Simulation summary

When Sc2MnCo3 [P-3m1] is calculated with PBEsol, the volume per atom is 13.3 A^3/atom.

When CaSn2S3 [I4/mmm] is calculated with PET-OMAD-S (machine-learned potential), the bulk modulus B is 58 GPa.

We ran MACE-MPA-0+D3(BJ) (machine-learned potential) on In7GaP5Sb3 [R3m] and found that its volume per atom is 28.2 A^3/atom.

When wolframite InNbO4 (uniaxial strain ∥ [100]: -0.8%) is calculated with PBEsol, the volume per atom is 12.0 A^3/atom. As measured, unstrained InNbO4 (P2/c) has a volume of 11.96 Å³/atom (diffraction).

When TaFeNi2 [P4/mmm] is calculated with r2SCAN, the mean density of states in a window of roughly ±0.2 eV centred on E_F is 0.505 states/eV per atom, the average band velocity magnitude at E_F is 2.490 10⁵ m/s, the spin polarisation in the vicinity of the Fermi level is -91.26 %, the largest on-site spin moment is 1.519 Bohr magnetons and the energy difference ΔE with respect to the Amm2 phase is 14.49 meV atom⁻¹.

When VW3O8 [Pmmn] is calculated with LDA (remark: doubtful: it includes the strain energy of another functional's geometry), the ΔH_f is -2.52 eV atom⁻¹.

We ran r2SCAN+D3(BJ) on C4H10NO5Re [Pca21] and found that its largest H–ligand distance in the first coordination shell is 1.098 Å.

When PbCO3 [Pmmn] is calculated with HSE06+BSE, the ground-state direct-exciton binding energy is 0.787 eV, the lowest optically allowed excitonic transition energy is 4.493 eV and the real part of the complex refractive index at 589 nm with excitonic effects is 2.175. As measured, PbCO3 (cerussite, Pnma) has a refractive index of 2.08 (at 589 nm, single value).

When SnPtS4 [Imma] is calculated with PET-OMat-S (machine-learned potential), the bulk modulus B is 44 GPa.

We ran r2SCAN on HgGe3C2 [P3m1] (with the lattice vectors of PbGe3C2) (remark: doubtful) and found that its mean density of states in a window of roughly ±0.2 eV centred on E_F is 0.362 states/eV per atom.

When Sr2RuFeO6 [C2/m] is calculated with HSE06, the computed band gap is 1.48 eV.

When Be2F3I [Cm] (uniaxial strain ∥ [010]: +1%) is calculated with HSE06+D3, the volume per atom is 20.3 A^3/atom.

When In5AlGa2PAs7 [Pm] (-1.5% biaxial strain in the (100) plane) is calculated with r2SCAN, the energy difference ΔE with respect to the unstrained lattice is 4.936 meV atom⁻¹ and the average of the two in-plane principal stresses (tension taken as positive) is -2.019 GPa.

We ran mBEEF on Ag2HgGeSe4 [Pmn21] (remark: doubtful: so small a gap may close between the k-points) and found that its median photon energy of the optical transitions is 3.717 eV.

We ran r2SCAN on MgZn4Se4Te [Imm2] (remark: doubtful) and found that its m_h* (harmonic average over directions) is 0.363 m_0.

We ran PBEsol on InAl5P3Sb3 [P3m1] (biaxially strained by -0.8% in the (0001) plane) and found that its volume per atom is 25.1 A^3/atom.